Calculated properties

| Compound | Symmetry | Case | measured | Method | Remark | Result |
|---|---|---|---|---|---|---|
| hafnium titanium germanide (HfTiGe2) | P2_1/m | (010) slab, 7.6 Å film | - | PBEsol | - | DOS at the Fermi level 0.626 states/eV per atom |
| copper indium selenide (CuInSe2) | R3m | (11-20) slab, 8.2 Å film | - | LDA | doubtful: it includes the strain energy of another functional's geometry | surface energy γ 0.45 J m⁻² |
| Pb2 Se1 Te1(11-20) | R-3m | 8.9 Å film | - | revTPSS | - | VBM depth below vacuum 4.76 eV |
| 2H-SiGe(11-20) | - | 3.9 Å film, hydrogen-capped | - | rev-vdW-DF2 | doubtful: it includes the strain energy of another functional's geometry | excess energy per unit surface area vs. the bulk and free H2 molecules 0.348 J m⁻² |
| Bi2 Sb2 Se1 Te5 | Pm | - | - | rVV10 | doubtful: it includes the strain energy of another functional's geometry | enthalpy of formation -0.17 eV per atom |
| manganese cobalt boride (MnCoB4) | Pmm2 | gallium at the cobalt position, 1 in 4 | - | PBE | - | density of states within about 0.4 eV of the Fermi energy 0.381 states/eV per atom |
| Ga3 Ge4 Te4 Tl1 | Cm | 2D sheet, 2 layers | - | PBE+D3(BJ) | doubtful: the gap is so narrow that the bands may be crossed or inverted | computed E_gap 0.07 eV |
| Tl2Ga2Te3Se | Fmm2 | - | - | PBEsol | - | shear modulus (VRH average) 15.72 GPa; Hill-averaged Young's modulus 39.96 GPa; highest phonon frequency at q = 0 for the cell used in the calculation 239.4 cm⁻¹; mixing energy relative to TlGaTe2 and TlGaSe2 in the I4/mcm structure 8.016 meV atom⁻¹; Poisson's ratio (Hill) 0.271; v_L (polycrystal) 2.611 km s⁻¹ |
| tantalum niobium carbide (TaNbC2) | C2/m | - | - | PBE | - | density of states within about 0.4 eV of the Fermi energy 0.339 states/eV per atom |
| Ag1 Cl6 Cs1 K1 Sb1 | F-43m | - | - | PET-MAD-S 1.6+D3(BJ) (machine-learned potential) | - | enthalpy of formation -1.52 eV per atom |
| lithium magnesium silicide (Li2MgSi) | P-43m | neutral silicon-on-magnesium antisite (next to 8 Li, 2 Mg and 4 Si), 32-atom cell, from the pure elements | - | PBE | doubtful: it includes the strain energy of another functional's geometry | formation energy E_f 1.40 eV |
| B1 KF(001) | - | 21.2 Å film | bulk KF (Fm-3m): band gap 10.8 eV | PBEsol | - | computed minimum direct band gap 5.318 eV |
| cesium lithium sulfide (CsLiS) | P6_3/mmc | (11-20) slab, 8.5 Å film | - | r2SCAN | - | mean distance to the closest neighbouring atom 2.633 Å; slab thickness between the outermost nuclei 7.218 Å; minimum interatomic distance 2.210 Å |
| yttrium niobium selenide (YNbSe4) | P2/m | 2D sheet, 3 layers | - | LDA | - | density of states within about 0.2 eV of the Fermi energy 0.193 states/eV per atom |
| rocksalt TaC(001) | Fm-3m | 4.4 Å film | work function 4.3 eV ((001) face, experiment quoted from Aizawa) | PBE | - | work function Φ 3.25 eV |
| C1 N1 Nb1 W1 | Pmm2 | neutral carbon-on-nitrogen antisite, 32-atom cell | - | PBEsol | - | density of states within about 0.4 eV of the Fermi energy 0.161 states/eV per atom |
| hexagonal Na3P(0001) | P6_3/mmc | 4.4 Å film | - | HSE06@PBE | doubtful: the k-mesh, or the interpolation on it, may be too coarse | VBM depth below vacuum 3.00 eV |
| indium aluminum phosphide (InAl2P3) | Imm2 | - | - | r2SCAN | - | enthalpy of formation -0.62 eV per atom |
| Mg1 O6 Si2 Zn1 | R3 | - | - | PBEsol | - | D_calc 4.493 g/cm^3; mean distance to the closest neighbouring atom 1.818 Å; cell length a 4.755 Å; cell length c 13.70 Å; average distance from Si to its 6 nearest neighbors 1.801 Å |
| C54 TiSi2 | Fddd | (001) surface, 4.3 Å film | - | PBE | - | density of states within about 0.2 eV of the Fermi energy 0.782 states/eV per atom |
| tantalum vanadium oxide (TaVO4) | Cmmm | - | - | PBEsol | - | cell length a 6.549 Å; cell length b 6.653 Å; cell length c 2.993 Å |
| monoclinic Ga2S3 | Cc | - | a = 11.127, b = 6.412, c = 7.038 Å (monoclinic alpha'-Ga2S3, 300 K, powder XRD, on the paper's own axes) | PBE | - | cell length a 11.44 Å; cell length b 6.550 Å; cell length c 7.126 Å |
| Co1 Ge1 Ni1 Si1(010) | P2_1/m | 6.5 Å film | - | PBEsol | - | work function Φ 4.71 eV |
| LaNiBN | P4/nmm | (100) surface, 7.4 Å film | - | r2SCAN | doubtful: it includes the strain energy of another functional's geometry | surface energy γ 1.64 J m⁻² |